DFT results

SrRuCoO6 in P-31m | DFT-HSE06 | calculated band gap: 0.00 eV
Cu$_{3}$IrIn$_{8}$ in #221, at 1.5 GPa | HISS | cell volume per atom: 20.6 Å³/atom
InSiS$_{3}$ in #162 | DFT (LDA) | electron effective mass m*: 0.21 m_e
HfFe$_{2}$Al in #225, +2% uniaxial strain along [110] | rVV10 | magnetic moment per atom: 0.23 μ_B/atom
C3H6N6O5 in P21/c, at 1.5 GPa | r2SCAN+D3(BJ) | cell volume per atom: 8.9 Å³/atom [experiment: C3H6N6O5 (P21/c) at ambient pressure: volume 9.64 Å³/atom (173 K, diffraction)]
A-type yttrium oxide | DFT-HSE06 | cell volume per atom: 13.5 Å³/atom [experiment: Y2O3 (Ia-3): volume 14.81 Å³/atom (diffraction)]
Sc4S3Te3 in Cm | rev-vdW-DF2 | ⟨d$_{NN}$⟩ (Sc site, 6-fold coordination): 2.773 Å
Ti$_{2}$SnP in #194 | DFT-r2SCAN | N(E) within ~0.2 eV of E$_{F}$: 0.809 states/eV per atom